Calculated properties

Task: estimate the HSE result for Ca2O2Cl3 in C2/m, #12.
Answer: theoretical E_gap 0.00 eV

Task: estimate the WC result for PdSnSb in F-43m, #216 (on the lattice of NiSnSb).
Answer: theoretical E_gap 0.00 eV

Q: What does HSEsol+SOC give for HfIrAgSn in I-4m2?
A: The theoretical E_gap is 0.49 eV.

Task: estimate the HSE result for Al3InS2Se4 in P1, #1.
Answer: theoretical E_gap 2.92 eV

Q: What does HISS give for InGa2BP4 in R3m, #160 (+0.5% biaxial strain in the (0001) plane)?
A: The theoretical E_gap is 1.24 eV.

Task: estimate the HSE12 result for Ag2CuAuSb2 in P-4m2.
Answer: theoretical E_gap 0.00 eV

Task: estimate the GGA-PBEsol result for GaAlN2 in P4/nmm (+1.6% biaxial strain in the (001) plane, other dimensions held).
Answer: theoretical E_gap 1.65 eV

Task: estimate the DD-RSH-CAM+SOC result for CsRb3I8 in Cm, #8.
Answer: theoretical E_gap 1.97 eV

Task: estimate the PBE0-1/3+SOC result for In3Ga5P8 in R3m.
Answer: theoretical E_gap 2.84 eV

Task: estimate the B3LYP result for ZnSnSbP in Cc, #9.
Answer: theoretical E_gap 0.79 eV

Q: What does HISS give for TaPd in P4/nmm, #129 (+0.8% uniaxial strain along [100])?
A: The theoretical E_gap is 0.00 eV.

Q: What does HSE give for CuAlTe2 in I-42d (-1.6% biaxial strain in the (001) plane)?
A: The theoretical E_gap is 2.29 eV.
Experiment gives unstrained CuAlTe2 (chalcopyrite, I-42d) a band gap of 2.06 eV (300 K).

Task: estimate the WC result for platinum (+3% uniaxial strain along [111], other dimensions held).
Answer: theoretical E_gap 0.00 eV
When unstrained Pt (Fm-3m) is measured, the band gap is 0 eV (a metal, no gap).

Task: estimate the GGA-PBEsol result for SrAuSi in Pmma, #51.
Answer: theoretical E_gap 0.00 eV

Task: estimate the HSEsol+SOC result for Sr2Ru4Ge2AsP in Amm2, #38 (-2% biaxial strain in the (100) plane).
Answer: theoretical E_gap 0.00 eV

Task: estimate the SOGGA11-X result for zinc-blende SiGe (+1% biaxial strain in the (110) plane).
Answer: theoretical E_gap 2.67 eV
Measurements on Si0.5Ge0.5 (alloy, amorphous) find an optical gap of 1.43 eV (film, hydrogenated a-Si,Ge:H, about 50 at.% Ge, magnetron sputtered, Tauc plot).

Task: estimate the r2SCAN+D3(BJ) result for GaAl3P3Sb in Cm, #8.
Answer: theoretical E_gap 0.67 eV

Task: estimate the GW (G0W0 from HSE06) result for Au3Al2RhS6 in C2/m.
Answer: theoretical E_gap 2.62 eV

Q: What does GW (G0W0 from HSE06) give for Al5AsSb4 in I-4, #82 (at 0.5 GPa)?
A: The theoretical E_gap is 1.89 eV.

Q: What does r²SCAN give for TiIrRuGe in I-4m2, #119?
A: The theoretical E_gap is 0.00 eV.

Task: estimate the HSE result for SrAuH3 in R3m.
Answer: theoretical E_gap 1.45 eV

Q: What does MS-B86bl give for Ca2ZrFeO6 in Fm-3m, #225?
A: The theoretical E_gap is 0.00 eV.

Q: What does PBEsol+SOC give for La2Ag2ZnHgGa4 in C222?
A: The theoretical E_gap is 0.00 eV.

Task: estimate the r²SCAN result for Ba4SbCl5 in Immm, #71.
Answer: theoretical E_gap 1.58 eV